Relaxed structures from a DFT study of Cu on Nb's site in LiNbO3 (R3c)

They can include metastable forms and reference structures, such as a clean host or a free molecule. Learned potentials proposed many of the starting structures, and made any amorphous part.

A periodic cell (CuLi16Nb15O48, charge -1, atomic moments summing to 2.7 μB), relaxed in r2SCAN with forces of up to 0.53 eV/Å left:
80
Lattice="-5.1376 -8.8986 0 -10.2753 0 0 -5.1376 -2.9662 -9.2559" pbc="T T T"
Li -17.971 -7.414 -9.245
Li -5.131 -2.939 -9.15
Nb -17.996 -10.386 -8.547
Nb -12.828 -10.414 -8.542
Nb -15.401 -5.898 -8.522
Nb -10.269 -5.908 -8.546
O -14.527 -10.573 -7.676
O -12.136 -8.869 -7.659
O -17.299 -8.838 -7.666
O -14.417 -7.305 -7.667
O -9.282 -7.292 -7.678
O -11.942 -6.123 -7.657
O -6.811 -6.121 -7.66
O -9.563 -4.402 -7.655
O -11.843 -2.851 -7.695
O -9.373 -10.576 -7.645
O -14.723 -4.402 -7.623
O -6.7 -2.837 -7.64
Li -15.424 -8.912 -6.956
Li -10.216 -8.9 -6.99
Li -12.864 -4.428 -6.913
Li -7.619 -4.426 -6.894
Cu -5.124 -3.026 -6.375
Nb -12.856 -7.443 -6.249
Nb -7.716 -7.414 -6.241
Nb -10.283 -2.956 -6.242
O -16.123 -10.318 -5.366
O -13.856 -8.802 -5.362
O -8.728 -8.806 -5.383
O -11.166 -7.703 -5.37
O -8.418 -5.901 -5.354
O -6.187 -4.362 -5.369
O -11.284 -4.327 -5.393
O -11 -10.519 -5.286
O -16.32 -7.59 -5.345
O -13.516 -5.94 -5.334
O -13.764 -3.204 -5.319
O -8.646 -3.132 -5.314
Li -5.135 -5.883 -4.671
Li -2.635 -1.526 -4.706
Li -10.274 -5.871 -4.569
Li -7.764 -1.504 -4.591
Nb -12.916 -4.356 -4.004
Nb -7.594 -4.434 -3.991
Nb -15.427 -8.886 -3.918
Nb -10.236 -8.857 -3.899
O -11.94 -9.075 -3.056
O -11.835 -5.759 -3.077
O -9.343 -4.657 -3.054
O -6.828 -9.063 -3.04
O -14.723 -7.38 -3.022
O -9.549 -7.375 -3.024
O -6.709 -5.827 -3.028
O -4.253 -4.654 -3.016
O -12.151 -2.884 -3.035
O -7.006 -2.882 -3.044
O -9.291 -1.362 -3.041
O -4.166 -1.375 -3.037
Li -10.238 -2.997 -2.353
Li -12.799 -7.355 -2.311
Li -7.699 -7.387 -2.257
Li -5.13 -2.977 -2.309
Nb -5.148 -5.927 -1.606
Nb -10.291 -5.85 -1.643
Nb -7.706 -1.462 -1.614
Nb -2.547 -1.484 -1.613
O -11.286 -7.253 -0.761
O -13.534 -8.83 -0.737
O -8.392 -8.846 -0.73
O -6.139 -7.303 -0.728
O -13.758 -6.102 -0.7
O -8.631 -6.106 -0.706
O -5.832 -4.385 -0.726
O -10.969 -4.336 -0.728
O -8.693 -2.825 -0.715
O -3.56 -2.842 -0.73
O -11.171 -1.625 -0.688
O -6.037 -1.648 -0.711
Li -10.289 -8.84 -0.019
Li -7.711 -4.464 -0.008

A periodic cell (CuLi16Nb15O48, charge +1, atomic moments summing to 1 μB), relaxed in r2SCAN with forces of up to 0.26 eV/Å left:
80
Lattice="-5.1376 -8.8986 0 -10.2753 0 0 -5.1376 -2.9662 -9.2559" pbc="T T T"
Li -7.732 -7.437 -9.253
Li -12.819 -7.39 -9.247
Nb -15.431 -5.947 -8.569
Nb -10.262 -5.909 -8.566
Nb -18.044 -10.39 -8.545
Nb -12.827 -10.398 -8.508
O -14.543 -10.55 -7.671
O -9.43 -10.624 -7.668
O -17.333 -8.849 -7.669
O -14.423 -7.296 -7.668
O -9.28 -7.29 -7.691
O -11.939 -6.151 -7.678
O -6.814 -6.122 -7.673
O -14.69 -4.4 -7.732
O -11.882 -2.848 -7.694
O -12.139 -8.871 -7.609
O -9.619 -4.391 -7.647
O -6.748 -2.861 -7.599
Li -10.221 -8.889 -7.073
Li -12.806 -4.506 -7.052
Li -15.44 -8.893 -6.949
Li -7.703 -4.45 -6.909
Cu -5.189 -3.193 -6.547
Nb -7.721 -7.412 -6.257
Nb -10.311 -2.91 -6.26
Nb -12.863 -7.407 -6.244
O -6.217 -4.439 -5.486
O -16.117 -10.282 -5.367
O -13.852 -8.761 -5.356
O -8.764 -8.796 -5.377
O -8.442 -5.9 -5.378
O -13.526 -5.825 -5.386
O -11.432 -4.23 -5.389
O -11.184 -7.667 -5.338
O -16.339 -7.585 -5.349
O -8.677 -3.135 -5.337
O -3.735 -2.851 -5.224
O -4.993 -2.311 -4.93
Li -5.144 -5.879 -4.678
Li -10.288 -5.819 -4.659
Li -7.645 -10.263 -4.575
Li -7.92 -1.494 -4.501
Nb -7.657 -4.453 -3.994
Nb -15.423 -8.848 -3.912
Nb -10.183 -8.779 -3.882
Nb -12.835 -4.506 -3.881
O -11.911 -9.169 -3.168
O -6.716 -5.816 -3.052
O -9.38 -4.673 -3.079
O -4.271 -4.622 -3.066
O -12.205 -2.9 -3.062
O -7.049 -2.911 -3.081
O -9.295 -1.341 -3.055
O -6.82 -9.064 -3.039
O -14.711 -7.337 -3.039
O -9.529 -7.332 -2.973
O -11.851 -5.834 -3.033
O -4.128 -1.274 -2.953
Li -10.266 -2.963 -2.378
Li -5.146 -2.944 -2.406
Li -12.822 -7.447 -2.282
Li -7.647 -7.401 -2.241
Nb -10.233 -5.879 -1.561
Nb -5.159 -5.913 -1.613
Nb -7.7 -1.491 -1.629
Nb -2.561 -1.475 -1.58
O -13.498 -8.821 -0.788
O -11.264 -7.257 -0.751
O -8.369 -8.829 -0.689
O -6.146 -7.278 -0.713
O -13.766 -6.108 -0.71
O -8.588 -6.078 -0.665
O -10.987 -4.352 -0.742
O -5.829 -4.375 -0.746
O -8.687 -2.845 -0.736
O -3.547 -2.848 -0.715
O -6.032 -1.654 -0.738
O -11.148 -1.648 -0.73
Li -15.386 -8.896 -0.016
Li -10.293 -8.855 -0.015

A periodic cell (CuLi16Nb15O48, charge +1, atomic moments summing to 2.8 μB), relaxed in r2SCAN with forces of up to 0.33 eV/Å left:
80
Lattice="-5.1376 -8.8986 0 -10.2753 0 0 -5.1376 -2.9662 -9.2559" pbc="T T T"
Li -12.811 -7.396 -9.24
Li -7.728 -7.426 -9.242
Nb -18.041 -10.389 -8.556
Nb -15.408 -5.951 -8.561
Nb -10.262 -5.909 -8.562
Nb -12.839 -10.392 -8.518
O -14.614 -4.444 -7.78
O -9.439 -10.609 -7.712
O -14.55 -10.548 -7.665
O -17.336 -8.849 -7.663
O -14.411 -7.315 -7.667
O -9.271 -7.286 -7.683
O -11.934 -6.165 -7.674
O -6.775 -2.891 -7.673
O -11.889 -2.842 -7.684
O -12.13 -8.887 -7.597
O -6.795 -6.108 -7.64
O -9.63 -4.389 -7.638
Li -10.218 -8.881 -7.077
Li -12.79 -4.517 -7.051
Li -15.438 -8.891 -6.943
Li -7.724 -4.44 -6.911
Cu -5.191 -3.164 -6.684
Nb -7.711 -7.413 -6.259
Nb -10.314 -2.901 -6.254
Nb -12.858 -7.413 -6.236
O -16.132 -10.282 -5.358
O -13.854 -8.769 -5.351
O -8.772 -8.8 -5.374
O -8.417 -5.882 -5.378
O -13.52 -5.829 -5.379
O -6.171 -4.358 -5.437
O -11.436 -4.229 -5.386
O -11.184 -7.672 -5.33
O -16.335 -7.58 -5.343
O -8.679 -3.133 -5.332
O -3.818 -2.836 -5.222
O -5.075 -2.343 -4.958
Li -5.132 -5.868 -4.663
Li -10.28 -5.834 -4.665
Li -7.655 -10.269 -4.533
Li -7.913 -1.492 -4.498
Nb -7.697 -4.457 -3.962
Nb -15.421 -8.848 -3.911
Nb -10.176 -8.786 -3.862
Nb -12.822 -4.51 -3.872
O -11.905 -9.173 -3.161
O -6.724 -5.809 -3.05
O -9.401 -4.659 -3.077
O -4.27 -4.615 -3.072
O -12.202 -2.904 -3.059
O -7.052 -2.915 -3.068
O -9.291 -1.34 -3.053
O -6.811 -9.062 -3.027
O -14.712 -7.333 -3.038
O -9.528 -7.319 -2.978
O -11.854 -5.841 -3.026
O -4.107 -1.27 -2.944
Li -10.277 -2.951 -2.363
Li -5.138 -2.937 -2.377
Li -12.826 -7.459 -2.287
Li -7.646 -7.4 -2.244
Nb -5.152 -5.908 -1.614
Nb -7.699 -1.503 -1.626
Nb -2.559 -1.47 -1.567
Nb -10.245 -5.892 -1.549
O -13.493 -8.818 -0.798
O -8.681 -2.871 -0.762
O -8.383 -8.824 -0.699
O -11.262 -7.273 -0.743
O -6.15 -7.268 -0.727
O -13.756 -6.098 -0.72
O -8.591 -6.071 -0.671
O -10.993 -4.365 -0.737
O -5.823 -4.373 -0.742
O -3.545 -2.845 -0.704
O -11.14 -1.66 -0.734
O -6.029 -1.655 -0.73
Li -15.384 -8.895 -0.083
Li -10.295 -8.867 -0.006

A periodic cell (CuLi16Nb15O48, charge +3, atomic moments summing to 0.9 μB), relaxed in r2SCAN with forces of up to 0.33 eV/Å left:
80
Lattice="-5.1376 -8.8986 0 -10.2753 0 0 -5.1376 -2.9662 -9.2559" pbc="T T T"
Li -12.836 -7.352 -9.24
Li -7.79 -7.419 -9.249
Li -10.252 -2.981 -9.229
Nb -17.989 -10.394 -8.579
Nb -12.843 -10.35 -8.565
Nb -15.437 -5.946 -8.571
Nb -10.289 -5.907 -8.584
O -9.513 -10.556 -7.758
O -14.544 -4.375 -7.837
O -14.524 -10.575 -7.661
O -17.357 -8.839 -7.652
O -14.418 -7.285 -7.66
O -9.24 -7.224 -7.672
O -11.934 -6.184 -7.663
O -9.671 -4.368 -7.659
O -6.707 -2.905 -7.703
O -12.125 -8.911 -7.594
O -6.753 -6.022 -7.564
O -11.938 -2.826 -7.61
Li -10.23 -8.786 -7.044
Li -12.77 -4.539 -6.995
Li -7.815 -4.424 -7.005
Li -15.433 -8.891 -6.933
Cu -5.088 -3.038 -6.844
Nb -12.885 -7.436 -6.233
Nb -7.706 -7.417 -6.243
Nb -10.293 -2.904 -6.242
O -16.137 -10.303 -5.356
O -13.867 -8.793 -5.356
O -8.795 -8.77 -5.373
O -8.343 -5.816 -5.36
O -11.367 -4.271 -5.375
O -5.759 -4.047 -5.366
O -8.607 -3.162 -5.358
O -11.172 -7.685 -5.345
O -16.328 -7.582 -5.349
O -13.492 -5.873 -5.342
O -3.732 -3.03 -5.276
Li -10.313 -5.903 -4.975
O -5.091 -2.939 -4.742
Li -7.734 -10.313 -4.571
Li -15.349 -5.967 -4.561
Li -7.9 -1.485 -4.496
Nb -15.444 -8.874 -3.909
Nb -12.768 -4.533 -3.863
Nb -7.865 -4.436 -3.87
Nb -10.195 -8.711 -3.832
O -11.912 -9.122 -3.137
O -6.705 -5.735 -3.111
O -12.196 -2.916 -3.063
O -7.069 -2.884 -3.093
O -4.147 -1.304 -3.062
O -6.845 -9.071 -3.042
O -14.757 -7.344 -3.041
O -11.831 -5.875 -2.97
O -4.207 -4.668 -3.035
O -9.3 -1.335 -3.039
O -9.496 -7.275 -2.927
O -9.45 -4.568 -2.942
Li -5.143 -2.954 -2.372
Li -12.89 -7.482 -2.345
Li -7.605 -7.382 -2.305
Li -10.328 -2.869 -2.296
Nb -5.155 -5.886 -1.617
Nb -7.693 -1.483 -1.629
Nb -2.595 -1.483 -1.61
Nb -10.298 -5.904 -1.505
O -13.488 -8.795 -0.802
O -6.2 -7.261 -0.783
O -11.183 -1.69 -0.754
O -8.391 -8.858 -0.682
O -11.259 -7.299 -0.657
O -13.789 -6.104 -0.678
O -11.024 -4.38 -0.655
O -5.854 -4.365 -0.746
O -3.586 -2.851 -0.747
O -8.695 -2.828 -0.729
O -6.03 -1.64 -0.736
O -8.621 -6.06 -0.636
Li -15.417 -8.886 -0.267

A periodic cell (CuLi16Nb15O48, charge -1, atomic moments summing to 2.7 μB), relaxed in r2SCAN with forces of up to 0.40 eV/Å left:
80
Lattice="-5.1376 -8.8986 0 -10.2753 0 0 -5.1376 -2.9662 -9.2559" pbc="T T T"
Li -5.142 -2.941 -9.115
Nb -17.991 -10.38 -8.552
Nb -12.836 -10.402 -8.557
Nb -10.27 -5.901 -8.556
Nb -15.393 -5.899 -8.54
O -14.528 -10.557 -7.688
O -9.369 -10.557 -7.651
O -17.287 -8.833 -7.677
O -12.139 -8.845 -7.693
O -14.407 -7.3 -7.68
O -9.273 -7.281 -7.69
O -11.933 -6.103 -7.66
O -6.804 -6.115 -7.674
O -9.56 -4.386 -7.675
O -11.842 -2.845 -7.697
O -14.729 -4.398 -7.65
O -6.703 -2.815 -7.649
Li -15.416 -8.907 -6.966
Li -10.238 -8.896 -7.034
Li -12.899 -4.381 -6.893
Li -7.59 -4.407 -6.908
Cu -5.122 -3.015 -6.364
Nb -12.853 -7.431 -6.262
Nb -7.708 -7.411 -6.253
Nb -10.276 -2.957 -6.25
O -16.112 -10.32 -5.368
O -13.843 -8.799 -5.38
O -8.711 -8.8 -5.384
O -11.157 -7.705 -5.393
O -16.307 -7.588 -5.358
O -8.401 -5.893 -5.358
O -6.169 -4.351 -5.375
O -11.261 -4.329 -5.388
O -13.724 -3.207 -5.361
O -10.971 -10.492 -5.288
O -13.507 -5.931 -5.339
O -8.623 -3.126 -5.348
Li -15.398 -5.877 -4.686
Li -12.893 -1.526 -4.709
Li -10.292 -5.888 -4.587
Li -7.734 -1.504 -4.639
Nb -12.891 -4.368 -3.988
Nb -7.6 -4.433 -3.989
Nb -15.419 -8.884 -3.931
Nb -10.225 -8.855 -3.905
O -11.928 -9.072 -3.063
O -11.817 -5.775 -3.097
O -9.333 -4.634 -3.066
O -6.995 -2.874 -3.061
O -9.282 -1.354 -3.051
O -4.148 -1.377 -3.059
O -6.814 -9.06 -3.047
O -14.709 -7.37 -3.041
O -9.553 -7.359 -3.042
O -6.695 -5.82 -3.036
O -4.238 -4.639 -3.033
O -12.135 -2.888 -3.039
Li -10.237 -2.993 -2.353
Li -7.698 -7.379 -2.263
Li -12.792 -7.35 -2.34
Li -5.123 -2.969 -2.317
Nb -10.286 -5.86 -1.658
Nb -5.139 -5.931 -1.614
Nb -7.705 -1.462 -1.625
Nb -2.54 -1.485 -1.622
O -11.278 -7.256 -0.772
O -13.525 -8.835 -0.736
O -8.386 -8.844 -0.739
O -6.126 -7.302 -0.734
O -13.747 -6.1 -0.717
O -8.612 -6.114 -0.739
O -10.962 -4.351 -0.741
O -5.817 -4.385 -0.735
O -8.688 -2.831 -0.733
O -3.55 -2.835 -0.742
O -11.162 -1.629 -0.705
O -6.028 -1.649 -0.729
Li -10.281 -8.841 -0.026
Li -7.714 -4.47 -0.033
Li -12.827 -4.442 -0.003

A periodic cell (CuLi16Nb15O48, atomic moments summing to 1.9 μB), relaxed in r2SCAN with forces of up to 0.67 eV/Å left:
80
Lattice="-5.1376 -8.8986 0 -10.2753 0 0 -5.1376 -2.9662 -9.2559" pbc="T T T"
Li -20.512 -11.857 -9.247
Li -17.972 -7.439 -9.243
Li -12.822 -7.41 -9.238
Nb -18.026 -10.378 -8.577
Nb -15.401 -5.929 -8.551
Nb -10.257 -5.919 -8.569
Nb -12.83 -10.4 -8.509
O -9.416 -10.614 -7.712
O -14.549 -10.538 -7.666
O -17.321 -8.848 -7.676
O -14.407 -7.317 -7.668
O -9.284 -7.302 -7.691
O -11.931 -6.145 -7.667
O -6.807 -6.126 -7.671
O -14.66 -4.439 -7.695
O -11.868 -2.846 -7.725
O -12.128 -8.868 -7.615
O -9.621 -4.397 -7.641
O -6.765 -2.87 -7.631
Li -10.207 -8.911 -7.063
Li -12.804 -4.493 -7.051
Li -15.435 -8.886 -6.955
Li -7.688 -4.453 -6.919
Cu -5.205 -3.123 -6.531
Nb -7.711 -7.405 -6.263
Nb -10.321 -2.907 -6.27
Nb -12.856 -7.413 -6.239
O -16.118 -10.274 -5.367
O -13.841 -8.774 -5.351
O -8.719 -8.785 -5.373
O -8.472 -5.913 -5.385
O -13.531 -5.832 -5.379
O -6.244 -4.41 -5.425
O -11.474 -4.204 -5.407
O -11.183 -7.691 -5.341
O -16.326 -7.58 -5.345
O -8.702 -3.145 -5.33
O -3.823 -2.737 -5.177
O -5.129 -2.075 -4.924
Li -5.144 -5.867 -4.691
Li -7.643 -10.273 -4.574
Li -10.294 -5.843 -4.622
Li -7.911 -1.518 -4.494
Nb -7.614 -4.482 -4.033
Nb -15.414 -8.852 -3.911
Nb -10.176 -8.857 -3.901
Nb -12.861 -4.475 -3.887
O -11.913 -9.206 -3.173
O -11.888 -5.813 -3.053
O -9.406 -4.702 -3.099
O -4.294 -4.609 -3.068
O -7.083 -2.944 -3.051
O -9.295 -1.355 -3.057
O -6.794 -9.065 -3.016
O -9.557 -7.371 -2.992
O -14.696 -7.342 -3.036
O -6.722 -5.849 -3.039
O -12.193 -2.9 -3.048
O -4.089 -1.255 -2.88
Li -5.155 -2.918 -2.465
Li -10.252 -2.999 -2.38
Li -12.798 -7.447 -2.286
Li -7.678 -7.414 -2.245
Nb -10.216 -5.866 -1.604
Nb -5.164 -5.918 -1.617
Nb -7.701 -1.512 -1.629
Nb -2.544 -1.484 -1.555
O -13.502 -8.833 -0.798
O -11.279 -7.257 -0.788
O -8.365 -8.835 -0.674
O -6.139 -7.282 -0.708
O -13.764 -6.095 -0.725
O -8.586 -6.089 -0.683
O -10.972 -4.365 -0.744
O -5.829 -4.383 -0.735
O -8.676 -2.869 -0.734
O -3.518 -2.856 -0.685
O -6.024 -1.665 -0.743
O -11.114 -1.644 -0.716
Li -10.305 -8.844 -0.046

A periodic cell (CuLi16Nb15O48), relaxed in r2SCAN with forces of up to 0.24 eV/Å left:
80
Lattice="-5.1376 -8.8986 0 -10.2753 0 0 -5.1376 -2.9662 -9.2559" pbc="T T T"
Li -20.48 -11.83 -9.248
Li -12.817 -7.4 -9.232
Li -7.71 -7.424 -9.247
Nb -17.991 -10.336 -8.597
Nb -15.435 -5.941 -8.566
Nb -10.255 -5.909 -8.563
Nb -12.802 -10.418 -8.489
O -9.361 -10.49 -7.805
O -14.522 -10.549 -7.652
O -17.291 -8.803 -7.686
O -14.423 -7.282 -7.656
O -9.273 -7.294 -7.697
O -11.931 -6.142 -7.665
O -6.812 -6.092 -7.654
O -14.677 -4.382 -7.728
O -11.857 -2.832 -7.715
O -12.139 -8.86 -7.608
O -9.609 -4.396 -7.638
O -6.719 -2.851 -7.57
Li -10.211 -8.895 -7.091
Li -12.79 -4.481 -7.074
Li -15.43 -8.887 -6.948
Li -7.693 -4.438 -6.883
Cu -5.13 -3.228 -6.543
Nb -10.327 -2.909 -6.267
Nb -12.857 -7.411 -6.235
Nb -7.729 -7.411 -6.25
O -16.124 -10.276 -5.366
O -8.745 -8.811 -5.375
O -8.519 -5.955 -5.356
O -13.549 -5.834 -5.383
O -6.318 -4.535 -5.361
O -11.485 -4.214 -5.407
O -13.851 -8.767 -5.35
O -11.186 -7.675 -5.337
O -16.343 -7.588 -5.336
O -8.713 -3.158 -5.318
O -3.785 -2.801 -5.247
O -5.058 -2.229 -5.035
Li -5.164 -5.908 -4.659
Li -7.642 -10.278 -4.584
Li -10.309 -5.829 -4.605
Li -7.922 -1.525 -4.493
Nb -7.609 -4.497 -4.012
Nb -15.425 -8.854 -3.909
Nb -10.175 -8.813 -3.889
Nb -12.862 -4.503 -3.886
O -11.909 -9.196 -3.186
O -11.889 -5.827 -3.052
O -9.45 -4.715 -3.075
O -4.309 -4.611 -3.087
O -12.213 -2.9 -3.063
O -7.07 -2.926 -3.059
O -9.306 -1.351 -3.051
O -6.821 -9.068 -3.03
O -9.54 -7.364 -2.976
O -14.711 -7.343 -3.043
O -6.747 -5.859 -2.972
O -4.124 -1.288 -2.933
Li -10.263 -2.993 -2.401
Li -5.167 -2.937 -2.446
Li -12.802 -7.446 -2.289
Li -7.664 -7.418 -2.211
Nb -5.162 -5.915 -1.609
Nb -10.195 -5.841 -1.586
Nb -7.695 -1.508 -1.633
Nb -2.555 -1.478 -1.572
O -13.479 -8.823 -0.817
O -11.252 -7.252 -0.816
O -13.728 -6.064 -0.784
O -8.363 -8.829 -0.681
O -6.124 -7.291 -0.688
O -8.583 -6.082 -0.654
O -5.822 -4.381 -0.724
O -10.981 -4.338 -0.723
O -8.684 -2.843 -0.713
O -3.531 -2.848 -0.699
O -6.022 -1.66 -0.734
O -11.142 -1.634 -0.716
Li -10.303 -8.835 -0.038

A periodic cell (CuLi38Nb37O114, atomic moments summing to 1.8 μB), relaxed in r2SCAN:
190
Lattice="7.7065 10.3818 4.6279 12.8441 -1.4831 -4.6279 -5.1376 11.8649 -4.6279" pbc="T T T"
Li 7.729 10.402 -9.172
O 8.611 11.708 -7.686
O 8.371 9.01 -7.608
O 6.175 10.504 -7.581
Li 5.093 8.928 -6.98
Li 10.232 8.969 -6.901
Li 7.705 13.282 -6.909
Cu 7.761 10.417 -6.391
Nb 10.276 5.931 -6.235
Nb 2.564 10.378 -6.237
Nb 10.289 14.838 -6.24
O 12.152 3.02 -5.359
O 9.283 4.56 -5.367
O 6.823 5.752 -5.367
O 11.953 5.752 -5.362
O 4.527 7.519 -5.383
O 1.583 9.012 -5.357
O 11.807 9.063 -5.378
O -0.89 10.202 -5.364
O 4.263 10.18 -5.377
O 9.364 10.23 -5.403
O 1.886 11.918 -5.363
O 7.111 11.894 -5.406
O 12.163 11.946 -5.367
O 4.146 13.453 -5.363
O 6.803 14.611 -5.374
O 11.963 14.677 -5.361
O 9.588 16.382 -5.37
O 11.852 17.923 -5.363
O 9.589 7.455 -5.349
O 6.869 9.042 -5.279
O 9.323 13.488 -5.34
Li 5.202 11.817 -4.698
Li 10.252 11.859 -4.675
Li 10.27 2.953 -4.62
Li 2.569 7.406 -4.634
Li 7.748 7.364 -4.614
Li 12.802 7.441 -4.62
Li 0.001 11.868 -4.625
Li 7.697 16.289 -4.628
Li 12.852 16.332 -4.621
Nb 10.201 8.957 -3.973
Nb 7.716 13.281 -3.959
Nb 10.314 -0.03 -3.882
Nb 7.706 4.439 -3.926
Nb 12.834 4.439 -3.912
Nb -0.011 8.891 -3.921
Nb 5.077 8.898 -3.897
Nb 2.581 13.348 -3.921
Nb 12.841 13.35 -3.924
Nb -2.572 13.362 -3.912
Nb 10.256 17.799 -3.939
Nb 15.428 17.845 -3.889
O 6.028 4.271 -3.055
O 3.241 6.006 -3.054
O 8.379 5.992 -3.054
O 13.504 5.994 -3.052
O 6.101 7.537 -3.05
O 11.241 7.596 -3.065
O 8.541 8.736 -3.07
O 13.731 8.731 -3.055
O 5.833 10.419 -3.058
O 10.942 10.465 -3.064
O -1.568 11.997 -3.061
O 6.022 13.133 -3.082
O 0.892 13.175 -3.056
O -1.869 14.913 -3.054
O 8.362 14.867 -3.061
O 13.531 14.912 -3.053
O 6.118 16.434 -3.054
O 8.589 17.612 -3.053
O 10.94 19.345 -3.063
O 8.618 -0.189 -3.035
O 5.824 1.543 -3.047
O 10.966 1.532 -3.043
O 3.56 3.097 -3.05
O 8.698 3.075 -3.049
O 13.828 3.084 -3.036
O 11.153 4.269 -3.044
O 0.98 7.532 -3.037
O -1.684 8.731 -3.043
O 3.421 8.737 -3.036
O 0.674 10.435 -3.041
O 16.097 10.44 -3.043
O 3.55 11.973 -3.043
O 8.701 11.974 -3.023
O 13.836 11.997 -3.049
O 11.174 13.187 -3.034
O 16.311 13.164 -3.045
O 3.25 14.887 -3.043
O 0.991 16.449 -3.042
O 11.269 16.456 -3.044
O 16.404 16.452 -3.042
O 3.458 17.629 -3.042
O 13.746 17.666 -3.032
Li 7.709 1.473 -2.306
Li -0.009 5.928 -2.301
Li 5.124 5.929 -2.31
Li 15.396 5.948 -2.309
Li 10.268 5.959 -2.33
Li 2.545 10.392 -2.289
Li 7.697 10.388 -2.304
Li 12.833 10.39 -2.318
Li 0.01 14.843 -2.31
Li 5.141 14.818 -2.322
Li 10.256 14.839 -2.321
Li 15.421 14.83 -2.315
Li 7.704 19.273 -2.302
Nb -0.005 2.961 -1.603
Nb 5.141 2.97 -1.606
Nb 10.263 2.967 -1.606
Nb 2.543 7.404 -1.591
Nb 7.689 7.42 -1.613
Nb 12.811 7.432 -1.629
Nb 17.995 7.413 -1.604
Nb -0.001 11.884 -1.623
Nb 5.135 11.868 -1.623
Nb 10.28 11.862 -1.607
Nb 15.428 11.86 -1.599
Nb 2.567 16.337 -1.595
Nb 7.704 16.292 -1.625
Nb 12.859 16.301 -1.624
Nb 5.142 20.785 -1.607
O 1.891 0.072 -0.732
O 4.149 1.61 -0.744
O 1.675 2.796 -0.733
O 6.817 2.791 -0.731
O 4.454 4.516 -0.736
O 9.582 4.502 -0.728
O 1.57 6.034 -0.724
O 6.702 6.056 -0.74
O 11.831 6.059 -0.747
O 4.232 7.249 -0.733
O 9.367 7.245 -0.741
O 14.494 7.242 -0.744
O 17.323 8.946 -0.697
O 1.867 8.951 -0.722
O 7.014 8.959 -0.727
O 12.148 8.969 -0.731
O 4.134 10.504 -0.743
O 9.282 10.505 -0.727
O 14.421 10.5 -0.731
O 19.565 10.494 -0.716
O 1.666 11.689 -0.735
O 6.807 11.684 -0.735
O 11.957 11.691 -0.731
O 17.088 11.671 -0.715
O 4.455 13.402 -0.74
O 9.599 13.409 -0.73
O 14.727 13.406 -0.736
O 6.708 14.937 -0.739
O 1.58 14.964 -0.731
O 11.856 14.977 -0.724
O 4.245 16.14 -0.728
O 9.382 16.13 -0.745
O 7.03 17.841 -0.732
O 1.896 17.874 -0.711
O 4.145 19.437 -0.699
O 1.686 20.6 -0.719
Li 2.574 4.447 0.013
Li 7.698 4.454 0.017
Li 5.13 8.909 0.011
Li 10.267 8.903 0.008
Li 15.414 8.898 0.005
Li 7.707 13.343 0.005
Li 2.566 13.353 0.008
Li 12.843 13.353 0.01
Li 5.134 17.802 0.006
Nb 5.134 5.941 0.704
Nb 10.273 5.939 0.703
Nb 2.568 10.383 0.705
Nb 7.701 10.384 0.708
Nb 12.847 10.385 0.704
Nb 5.141 14.83 0.705
Nb 10.264 14.834 0.708
O 3.456 5.775 1.573
O 5.827 7.481 1.583
O 10.953 7.476 1.584
O 3.562 9.03 1.588
O 8.696 9.024 1.587
O 13.836 9.024 1.589
O 6.026 10.212 1.586
O 11.167 10.212 1.584
O 8.389 11.926 1.582
O 6.127 13.466 1.589
O 8.592 14.657 1.585
O 5.822 16.371 1.576
Li 7.711 7.422 2.337
Li 5.135 11.866 2.342
Li 10.277 11.877 2.324
